Q: What does revM06 give for CaAu2Se2 [No. 164]?
A: The calculated smallest direct gap is 0.577 eV.

Q: What does MS2 give for Li2Ge2Se3 [No. 12]?
A: The calculated smallest direct gap is 1.159 eV.

Q: What does r2SCAN give for ZrO2 (zirconium dioxide) [No. 29] (-1.5% biaxial strain parallel to (010))?
A: The calculated smallest direct gap is 4.573 eV.
Experiment gives unstrained ZrO2 (monoclinic, P21/c) a smallest direct gap of 5.3 eV (electron energy loss spectroscopy).

Task: estimate the HSE06+D3 result for TiSeS4 [No. 10] (constrained to the ZrSeS4 lattice).
Answer: calculated smallest direct gap 1.096 eV, shear modulus (Hill average) 19.54 GPa, Young's modulus (Hill average) 43.98 GPa and Poisson's ratio (Hill average) 0.125

Task: estimate the M06-SX result for Cd2Pb4Se3S3 [P1].
Answer: calculated smallest direct gap 1.906 eV

Task: estimate the HSE06 result for SnC (tin carbide) [No. 156].
Answer: calculated smallest direct gap 1.688 eV and hole mass (harmonic mean over directions) 0.257 m_e

Q: What does GW (G0W0 from r²SCAN) give for K2LaSbTe3S [No. 6]?
A: The calculated smallest direct gap is 2.444 eV.

Task: estimate the PBEsol result for CuAgBiO3 [No. 7] (remark: doubtful: the gap is so narrow that the bands may be crossed or inverted).
Answer: calculated smallest direct gap 0.077 eV

Q: What does HSE06 give for beta-aluminium titanate (+2.4% biaxial strain parallel to (001))?
A: The calculated smallest direct gap is 4.829 eV.

Task: estimate the TPSSh result for KPtO6I [P312].
Answer: calculated smallest direct gap 3.233 eV

Task: estimate the evGW0@r²SCAN result for LaMoN3 [No. 40].
Answer: calculated smallest direct gap 1.996 eV and median energy of the optical transitions 6.080 eV

Q: What does HSE06 give for Pb4H8N2S2 [No. 15]?
A: The calculated smallest direct gap is 2.612 eV.

Q: What does LDA give for AuPF6 [C2/c]?
A: The calculated smallest direct gap is 2.489 eV.

Q: What does HSE06 give for MgLu2O4 [No. 64]?
A: The calculated smallest direct gap is 5.393 eV.

Task: estimate the LDA result for La2Te2S [No. 166].
Answer: calculated smallest direct gap 1.171 eV

Q: What does rVV10 give for C7H16F3NO3S [P-1] (at 0.5 GPa) (remark: doubtful: the cell isn't fully relaxed)?
A: The calculated smallest direct gap is 6.010 eV.